(C2H6OS)(CHBr3) (Cc): theory against experiment

Volume. Calculations give 14.25 Å³/atom with r2SCAN+rVV10. In the lab it is 15.42 Å³/atom (225 K, diffraction).